Compound	Space group	System	Theory	Remark	Result	experiment
trigonal Mg₂SrP₂O₈	P3̄, No. 147	-	DFT (PBEsol)	-	formation energy -2.77 eV per atom	-
Ti4Mo	P21/m	(001) surface, 8.0 Å film	r2SCAN meta-GGA	-	work function 3.28 eV	-
ScV2AlO6	R3	Si substituting for Al, 1 in 4	HISS	-	DOS within ~0.4 eV of EF 0.000 states/eV per atom; total spin magnetic moment of the cell 17 μ_B; maximum site-projected spin moment 2.322 μ_B	-
orthorhombic Ti₅Ge₂Bi	Fmmm, No. 69	zinc on the germanium site (ZnGe), 1 of 8 replaced	r2SCAN+SOC	-	DOS within ~0.4 eV of EF 1.005 states/eV per atom	-
monoclinic CrInScF₆	C2, No. 5	neutral interstitial fluorine (Fᵢ), 27-atom supercell, elemental reference states	DFT (PBEsol)	-	E_form -3.87 eV	-
uranyl difluoride	-	sulfur on the fluorine site (SF) in a sheet, 1 of 14 replaced	r2SCAN meta-GGA	-	energy of substitution 5.71 eV	-
monoclinic Hg₂MgTe₃	Cc, No. 9	(010) surface plane, t_film = 13.7 Å	r2SCAN meta-GGA	-	VBM depth below vacuum 5.33 eV	-
PrCd2	-	(10-10) film, about 9 Å thick	r2SCAN meta-GGA	-	magnetic moment per atom 1.07 μB/atom	-
triclinic ordered SrHf₀.₇₅Ti₀.₂₅O₃	P1̄, No. 2	nitrogen on the oxygen site (NO) (site 5 of 6), 1 of 24 replaced	HSE06 hybrid DFT	doubtful	computed largest energy gap near the Fermi level 2.319 eV	-
orthorhombic PdRb₂O₂	Immm, No. 71	(010) surface plane, t_film = 12.3 Å	HSE12s	-	computed smallest direct gap 2.055 eV	-
rhombohedral SnCd₄S₃Te₂	R3m, No. 160	-	DFT (PBEsol)	-	formation energy -0.40 eV per atom	-
tetragonal MnScSi	P4/nmm, No. 129	-	r2SCAN meta-GGA	-	compression modulus 116 GPa	-
tetragonal AlGa₄Pd	I4/mcm, No. 140	-	rVV10	-	compression modulus 69 GPa	-
Mn2ZrGe2	I4/mmm	(100) surface, 5.6 Å film	HSE06 hybrid DFT	-	computed electronic band gap 0.00 eV	-
trigonal Cr₃Mo₅N₈	P3m1, No. 156	-	DFT (PBEsol)	-	elastic stiffness c33 828.7 GPa; elastic stiffness c44 231.2 GPa; Poisson's ratio νH in the Hill approximation 0.243	-
monoclinic Ni₂Pt₃Fe₇	P2/m, No. 10	neutral nickel monovacancy (VNi), 24-atom supercell, elemental reference states	PET-OMat-S (machine-learned potential)	-	E_form 1.80 eV	-
Sb2S2Se	C2/m	P substituting for S (3-fold site), 1 in 12	rVV10	-	computed largest energy gap near the Fermi level 0.504 eV; computed energy gap between occupied and unoccupied states 0.000 eV	Sb2S2Se (alloy, Pnma): band gap = 1.42 eV (film, optical transmission)
Sr6AgIn	C2/m	-	r2SCAN meta-GGA	-	unit-cell edge length a 8.206 Å; lattice constant b 8.206 Å; lattice constant c 11.16 Å	-
monoclinic CdMg₂Se₃	Cc, No. 9	phosphorus on the selenium site (PSe) (site 2 of 3), 1 of 18 replaced	WC	-	total spin magnetic moment of the cell 1 μ_B; maximum site-projected spin moment 0.529 μ_B	-
orthorhombic ordered Cd₀.₈Hg₀.₂S₀.₂Se₀.₈	Imm2, No. 44	(100) surface plane, t_film = 6.4 Å	HISS	-	VBM depth below vacuum 6.36 eV	-
tetragonal TaHf₄N₄	I4/m, No. 87	(101) surface plane, t_film = 11.4 Å	r2SCAN meta-GGA	-	work function 3.42 eV	-
tetragonal AuLaO	P4/nmm, No. 129	-	HSE06 hybrid DFT	-	unit-cell edge length a 4.045 Å; lattice constant c 7.635 Å; ρ_calc 9.354 g/cm^3; mean nearest-neighbour distance 2.617 Å; shortest interatomic contact 2.363 Å	-
monoclinic ordered Sn₀.₅Ge₀.₅Se	Cm, No. 8	neutral germanium-on-selenium antisite defect (GeSe) (site 1 of 8), 48-atom supercell, elemental reference states	r2SCAN meta-GGA	doubtful: it includes the strain energy of another functional's geometry	E_form 1.58 eV	-
monoclinic LuY₃Si₄	Cm, No. 8	-	PET-MAD-S 1.6 (machine-learned potential)	-	average volume per atom 21.2 Å³/atom	-
rhombohedral Hf₂Te₃	R3̄, No. 148	neutral hafnium monovacancy (VHf) (8-fold site), 30-atom host supercell, Te-rich regime	PET-MAD-S 1.6 (machine-learned potential)	-	E_form -2.23 eV	-
cubic AgScCs₂F₆	Fm3̄m, No. 225	(110) surface plane, t_film = 9.5 Å	HSE06 hybrid DFT	-	VBM depth below vacuum 7.40 eV	-
beta-aluminium titanate	-	molybdenum on the titanium site (MoTi), 1 of 6 replaced	DFT (PBEsol)	-	energy of substitution 4.78 eV	-
triclinic ordered GaP₀.₈₇₅As₀.₁₂₅	P1, No. 1	neutral gallium monovacancy (VGa) (site 2 of 8), 32-atom supercell, elemental reference states	GAM	doubtful: it includes the strain energy of another functional's geometry	E_form 4.33 eV	-
cubic Ru₁₂W	Im3̄, No. 204	(001) surface plane, t_film = 10.7 Å	r2SCAN+SOC	-	DOS within ~0.2 eV of EF 1.189 states/eV per atom	-
monoclinic MnYBaS₄	P2₁/m, No. 11	cesium on the barium site (CsBa), 1 of 4 replaced	r2SCAN meta-GGA	-	energy of substitution 2.94 eV	-
monoclinic IrSbP	P2₁/c, No. 14	-	DFT (PBEsol)	doubtful	average electronic part of the relative permittivity 19.15; isotropically averaged refractive index n(λ → ∞) 4.376	-
trigonal Rh₂RuZr₃	P3̄m1, No. 164	scandium on the zirconium site (ScZr) (next to 5 Rh and 3 Ru), 1 of 18 replaced	r2SCAN meta-GGA	-	unit-cell edge length a 4.629 Å; lattice constant c 5.655 Å; doped-site bond distance d_avg, averaged over the 8 nearest neighbours 2.840 Å; ΔV/V (per-atom volumes) -0.294 %	-